First-principles data

## tetragonal GaAu (#129)
SCAN results
volume per atom: 17.0 Å^3/atom
experiment: GaAu (Pnma): volume 17.14 Å³/atom (diffraction)